1. CuRbO [I4/mmm, no. 139], I-4m2 before relaxation: DFT (r2SCAN) atomic volume 22 Å^3/atom; vs experiment: volume = 22.04 Å³/atom (diffraction)
2. NiGeSe2 [P4mm, no. 99]: rVV10 atomic volume 22 Å^3/atom
3. Mg3PH3 [Pm-3m]: DFT (LDA) atomic volume 15 Å^3/atom
4. Mo4TaTi [P2/m, no. 10], biaxial ε∥ = -1.5%, (001) plane: DFT (LDA) atomic volume 15 Å^3/atom
5. CoMoSi4 [R-3m, no. 166], pressure: 1.5 GPa: DFT (r2SCAN) atomic volume 14 Å^3/atom
6. Pd2Ni2SiGe3 [Pm], +2.4% biaxial strain in the (001) plane: DFT (PBEsol) atomic volume 15 Å^3/atom
7. Hf3ZrSe8 [Immm]: MACE-MPA-0 (machine-learned potential) atomic volume 27 Å^3/atom
8. Al3NPAs [P3m1, no. 156], biaxial ε∥ = -0.8%, (0001) plane: DFT (PBE) atomic volume 18 Å^3/atom
9. zinc-blende AlP [F-43m]: rSCAN atomic volume 20 Å^3/atom
10. YTaO4 (yttrium tantalate) [P-4m2, no. 115], pressure: 5 GPa: PET-OMAD-S (machine-learned potential) atomic volume 11 Å^3/atom; vs experiment: YTaO4 (P2/c) at ambient pressure: volume = 12.25 Å³/atom (diffraction)
11. AgLiSe [P4/nmm, no. 129], biaxial ε∥ = -2%, (001) plane: revTPSS atomic volume 17 Å^3/atom
12. In7P2As5 [R3m, no. 160]: DFT (r2SCAN) atomic volume 28 Å^3/atom